[PBE0@PBE] rhombohedral WS2, free-standing 2D crystal, 2 monolayers (remark: doubtful): IP = 5.8 eV; vs experiment: WS2 (R3m): ionisation energy = 5.74 eV (film, 1 layer)
[vdW-DF-cx] rhombohedral GeBiTe2 (R-3m), (11-20) facet, 8.3 Å thin film (remark: doubtful): density of states within about 0.2 eV of the Fermi energy = 0.470 states/eV per atom
[GGA-PBE] trigonal Cu2Al3 (P-3m1), neutral Cu_{i} center, 45-atom simulation cell: density of states within about 0.4 eV of the Fermi energy = 0.272 states/eV per atom
[GGA-PBEsol] monoclinic Mg4Zn2S3Te3 (Cm) (remark: doubtful): static dielectric constant ε_0 = 9
[revPBE] trigonal MnFeNi (P3m1), Cr_{Fe} center, 11.1% Cr doping: density of states within about 0.4 eV of the Fermi energy = 1.351 states/eV per atom
[LDA] orthorhombic Ca3MgOF6 (Pmn2_1): formation energy = -3.8 eV atom⁻¹
[MACE-MPA-0 (machine-learned potential)] orthorhombic LaTaO4, (010) facet, 22.0 Å thin film: surface energy per unit area = 0.7 J/m2
[PBE+D3(BJ)] YBi2SbS6 (Cm): avg. interlayer spacing = 9.064 angstrom
[SevenNet-l3i5 (machine-learned potential)] ZrTa2Si9C12 (P31m): G_H = 89.32 GPa, E_VRH = 232.0 GPa, max. Γ phonon freq. (computed cell) = 821.0 cm⁻¹, energy of mixing ΔE_mix (reference states: TaSi3C4 and ZrSi3C4, both in space group P3m1) = -20.84 meV/atom, Poisson's ratio (Voigt–Reuss–Hill average) = 0.299, longitudinal wave speed c_L in a polycrystal = 7.827 km s⁻¹
[LDA] monoclinic ordered BiSbSe0.5Te2.5 (Cm), neutral V_{Bi} center (site 2 of 2), supercell size: 30 atoms, reference: pure elements (remark: doubtful: it includes the strain energy of another functional's geometry): defect formation enthalpy ΔH_f = 2.4 eV
[r²SCAN] hexagonal ordered Ta0.25Nb0.75N (P-6m2), neutral Ta_{Nb} center (site 2 of 2), supercell size: 32 atoms, reference: pure elements: defect formation enthalpy ΔH_f = 0.2 eV
[B3LYP] orthorhombic YSc2N3 (Cmcm), (001) facet, 7.0 Å thin film: computed direct band gap = 1.802 eV
[GGA-PBEsol] tetragonal ScPO4 (I-4), (100) facet, 14.3 Å thin film: computed direct band gap = 2.837 eV
[r²SCAN] monoclinic ordered Mg0.4Hg0.4Zn0.2Te (Cm), (010) facet, 6.8 Å thin film: conduction band minimum below the vacuum level = 3.6 eV
[PBE+D3(BJ)] trigonal ordered Hf0.75Ti0.25S2 (P-3m1): ρ_calc = 5.625 g cm⁻³, average nearest-neighbor distance = 2.480 angstrom, lattice parameter a = 7.089 angstrom, unit cell dimension c = 5.695 angstrom, Hf–neighbour distance averaged over the 6 closest atoms = 2.526 angstrom, Ti–neighbour distance averaged over the 6 closest atoms = 2.448 angstrom
[PET-OMat-S (machine-learned potential)] CaHfCu7Hg3 (Pm): G_H = 29.10 GPa, E_VRH = 78.33 GPa
[PET-OMat-S (machine-learned potential)] Al3PAs2 (P3m1): c44 = 36.78 GPa, Poisson's ratio (Voigt–Reuss–Hill average) = 0.257, empirically estimated Vickers hardness = 6.289 GPa, longitudinal wave speed c_L in a polycrystal = 6.305 km s⁻¹, transverse sound velocity v_t of the polycrystalline aggregate = 3.606 km s⁻¹, Debye temperature Θ_D from the average sound velocity = 421.8 K
[PBEsol+U] monoclinic Li4H3O3Br (P2_1/m), Co_{Li} center (site 1 of 3), 6.25% Co doping: computed largest spacing between adjacent energy levels near the Fermi level = 1.915 eV, computed occupied-unoccupied gap = 0.812 eV
[MACE-MPA-0 (machine-learned potential)] CoPtGeSi (P21): V/N = 14 Å³ per atom
[GGA-PBEsol] tetragonal BaZrO3 (I4/mcm), neutral V_{Ba} center, supercell size: 30 atoms, reference: pure elements (remark: doubtful: it includes the strain energy of another functional's geometry): defect formation enthalpy ΔH_f = 9.3 eV
[LDA] FePS3 (C2/m), sheet, 2 layers: net magnetic moment μ = 0.7 Bohr magnetons per atom
[LDA] Pb4SSeTe2 (R3m), As substituting for S, 1 in 4: lattice parameter a = 4.340 angstrom, unit cell dimension c = 42.98 angstrom, mean dopant-site bond length (CN = 6) = 2.948 angstrom, ΔV/V (per-atom volumes) = -0.299 %
[vdW-DF-C09] hexagonal PdRuSi (P-62m): density of states within about 0.4 eV of the Fermi energy = 0.811 states/eV per atom, electron spin polarization in an energy window around E_F = -0.69 %, maximum local spin moment = 0.064 μB
[GGA-PBEsol] Zn2Al3 (Immm), (001) surface, 7.1 Å film: surface energy per unit area = 1.1 J/m2